First-principles data

Calculations on cubic NiP4Pd3Ru4 (space group No. 215) with r2SCAN+rVV10 (remark: doubtful) yield a density of states within about 0.4 eV of the Fermi level of 0.496 states/eV per atom.

Calculations on tetragonal Fe2Pd5Pt (space group No. 139) with rVV10 yield a density of states within about 0.4 eV of the Fermi level of 1.061 states/eV per atom, a spin polarisation near the Fermi level of -49.89 % and a largest spin moment on one atom of 3.187 μB.

Calculations on δ-AuSn with DFT-HSE06 yield a density of states within about 0.4 eV of the Fermi level of 0.288 states/eV per atom.

Calculations on Ba2NiGe (space group Cm) with DFT-HSE06 yield a density of states within about 0.4 eV of the Fermi level of 0.529 states/eV per atom.

Calculations on hexagonal Pd3SrZn2 (space group No. 191) with AM05 yield a density of states within about 0.4 eV of the Fermi level of 0.309 states/eV per atom and a highest zone-centre vibration of the computed cell of 236.3 cm⁻¹.

With HSE12s, we obtain for monoclinic B3CHf2Zr4 (space group No. 5) a density of states within about 0.4 eV of the Fermi level of 0.415 states/eV per atom and an energy of mixing from HfZr2C2 and HfZr2B2 in the Immm structure of -2.733 meV/atom.

Calculations on orthorhombic Cu2Ni (space group No. 63) with r2SCAN+rVV10 (remark: doubtful: the average over energy may be far from the value at the Fermi level itself, and can even change the other way) yield a density of states within about 0.4 eV of the Fermi level of 0.721 states/eV per atom.

Calculations on Ti4NiPd (space group P4/mmm) with r2SCAN+rVV10 yield a density of states within about 0.4 eV of the Fermi level of 0.755 states/eV per atom.

With TM, we obtain for L10 MnPd (-2.25% uniaxial strain parallel to [110]) a density of states within about 0.4 eV of the Fermi level of 0.539 states/eV per atom, a largest spin moment on one atom of 3.878 μB, an energy relative to the unstrained cell of 4.459 meV/atom and a uniaxial stress, positive in tension of -3.773 GPa. Measurements on unstrained MnPd (CuAuI type, P4/mmm) find an ordered moment of 4.4 μB (for Mn, 298 K, neutron diffraction).

Calculations on PtMn (space group P4/mmm) (-0.8% uniaxial strain along [001]) with DFT-PBEsol (remark: doubtful: the run may have ended in a false, metastable or unconverged electronic or spin state) yield a density of states within about 0.4 eV of the Fermi level of 0.629 states/eV per atom, a highest zone-centre vibration of the computed cell of 238.9 cm⁻¹ and a largest spin moment on one atom of 3.502 μB. When unstrained PtMn (P4/mmm) is measured, the ordered moment is 4.3 μB (powder, for Mn, 295 K, neutron diffraction).

Calculations on triclinic Pt5Sn (space group No. 2) with DFT-PBEsol yield a density of states within about 0.4 eV of the Fermi level of 0.795 states/eV per atom and a highest zone-centre vibration of the computed cell of 185.3 cm⁻¹.

Calculations on orthorhombic Al2Ir6Zn3Zr (space group No. 71) (ε_biax = -1.5% in the (100) plane) with optB88-vdW yield a density of states within about 0.4 eV of the Fermi level of 0.236 states/eV per atom.